Computed values

formula	space group	functional	calculated maximum gap around the Fermi energy [eV]	calculated HOMO-LUMO energy gap ΔEHL [eV]	measured
La3CuGeS7	P63, hexagonal	PBEsol0	3.294	3.294	band gap = 2.57 eV